Formula; Symmetry; System; expt.; Theory; Remark; Result
wurtzite magnesia; -; -; MgO (Fm-3m): volume 9.34 Å³/atom (296 K, diffraction); MACE-MPA-0 (machine-learned potential); -; cell volume per atom 12 Å^3/atom
NbMo5N6; C2/m, #12; under uniaxial strain of +3% in the [001] direction, other dimensions fixed; -; DFT (PBEsol); -; calculated band gap Eg 0.0 eV
HfWN; Cmmm, #65; -; -; DFT (PBE); doubtful; lattice constant b 7.687 angstrom
ordered Mg0.25Cd0.25Zn0.5O; P3m1, #156; biaxially strained by -1.5% in the (0001) plane, cell otherwise fixed; -; DFT-LDA; -; calculated smallest direct gap 0.296 eV
PtNi3Si2; P-3m1, #164; -; -; SevenNet-0 (machine-learned potential); -; C44 26.91 GPa
Ti2CoSi; F-43m; -1% biaxial strain in the (001) plane; -; DFT-LDA; -; calculated band gap Eg 0.0 eV
ordered Sn0.5Ge0.5Se2; -; freestanding sheet; -; PET-MAD-S 1.6 (machine-learned potential); -; average in-plane Young's modulus of the sheet 51.70 N/m
stannous oxide; -; freestanding sheet, -0.8% in-plane biaxial strain; -; MACE-MPA-0 (machine-learned potential); -; "E_strained − E_unstrained 0.408 meV/atom; mean normal membrane stress (tension positive) -0.232 N/m"
TiHf2NbO8; Cmm2, #35; +3% shear, axes [001] and [100]; -; SevenNet-l3i5 (machine-learned potential); -; "E_strained − E_unstrained 2.431 meV/atom; shear component of the stress tensor 2.141 GPa"
CoNi2Cu; P2/m; -; -; DFT (PBE); -; "DOS near EF (about ±0.2 eV) 1.285 states/eV per atom; average vF 2.415 10⁵ m/s; spin polarization P close to the Fermi level -71.82 %; max. atomic spin moment ms 1.673 μB"
bismuth orthoniobate; Cmmm, #65; P = 12 GPa; BiNbO4 (P-1) at ambient pressure: volume 13.55 Å³/atom (diffraction); DFT (PBEsol); -; cell volume per atom 13 Å^3/atom
Cd2ZnTe3; P3m1, #156; P3m1 ordering, 33% unlike pairs; -; HSE06@PBE; -; calculated smallest direct gap 1.280 eV
AsSb3STe2Se3; Cm, #8; -; -; PBE+D3(BJ); -; "ρ 5.916 g/cm3; mean nearest-neighbor separation 2.643 angstrom; length of lattice vector a 14.36 angstrom; lattice constant b 3.983 angstrom; length of lattice vector c 9.540 angstrom; ∠(a, c) of the conventional cell 97.31 degrees"
Sn3SeTe2; P-3m1, #164; (0001)-plane biaxial strain: -1.5%; -; PET-OMAD-S (machine-learned potential); -; "E_strained − E_unstrained 1.997 meV/atom; average in-plane normal stress (+ tensile, − compressive) -0.733 GPa"
ordered CdS0.5Se0.375Te0.125; P3m1, #156; -; -; Stillinger-Weber (force field); -; "G_Hill 33.10 GPa; Young's modulus E in the Hill approximation 82.85 GPa; C11 100.9 GPa; C12 34.45 GPa; C13 30.69 GPa; C33 106.9 GPa"
ordered Mg0.75Zn0.25SiN2; P1, #1; -; -; DFT (PBEsol); -; cell volume per atom 11 Å^3/atom
TiMoN2; P63/mmc, #194; -; -; PET-OMAD-S (machine-learned potential); -; C44 200.5 GPa
L12 TaIr3; Pm-3m, #221; -; -; DFT (PBE); -; E_f -0.7 eV per atom
zirconium oxide; P42/nmc, #137; -; ZrO2 (tetragonal, P42/nmc): smallest direct gap 5.87 eV (film, nanostructure, 5 nm layers in Al2O3 nanolaminate, Al2O3 absorption subtracted, optical transmission and reflection); DFT (PBEsol); -; calculated smallest direct gap 4.116 eV
B2 rubidium iodide; -; -; RbI (Fm-3m): highest zone-centre phonon 76 cm⁻¹ (film, far-infrared transmission); DFT (r2SCAN); without LO-TO splitting; highest optical phonon frequency at Γ 63 cm-1
ordered ScGa0.5Al0.5O3; Cm, #8; -1% strain applied along the [100] axis; -; DFT (PBEsol); -; "E_strained − E_unstrained 0.433 meV/atom; axial stress under uniaxial loading (tensile positive) -0.896 GPa"
YGaN2; P-4m2, #115; -; -; DFT (PBEsol); -; electron effective mass m* 0.22 m0
GdAgAl3; I4mm; -; -; PW91; doubtful; "DOS near EF (about ±0.2 eV) 0.285 states/eV per atom; spin polarization P close to the Fermi level -23.84 %"
KMo3S3; P63/m, #176; -; -; DFT (PBE); -; cell volume per atom 22 Å^3/atom
ordered ZrS1.5Se0.5; -; freestanding sheet, +0.8% in-plane biaxial strain; -; DFT (PBEsol); -; "E_strained − E_unstrained 1.504 meV/atom; mean normal membrane stress (tension positive) 0.877 N/m"
Tl2KVF6; Fm-3m, #225; -; -; DFT (PBEsol); -; cell volume per atom 17 Å^3/atom
RuCu; P-6m2, #187; -; -; DFT (r2SCAN); -; E_f 0.3 eV per atom
PdTe2; P-3m1; +1.12% shear strain between [1-100] and [0001]; -; DFT (PBEsol); -; "mean nearest-neighbor separation 2.691 angstrom; minimum first-shell coordination distance d_min of Te 2.691 angstrom; longest Te bond length in the first coordination shell 2.700 angstrom"
spinel zinc indate; -; -1.2% strain applied along the [001] axis; -; DFT (PBE); -; cell volume per atom 13 Å^3/atom
ordered Ga0.5Al0.5NO4; C2, #5; (001)-plane biaxial strain: +0.8%; -; DFT (PBE); -; "E_strained − E_unstrained 0.145 meV/atom; average in-plane normal stress (+ tensile, − compressive) 0.620 GPa"
ordered SrTi0.5Zr0.5O3; P4/mmm, #123; -; -; hybrid DFT (HSE06); -; calculated smallest direct gap 3.874 eV
NaDyS2; R-3m, #166; -; -; DFT (PBE); -; net spin moment 1.2 Bohr magnetons per atom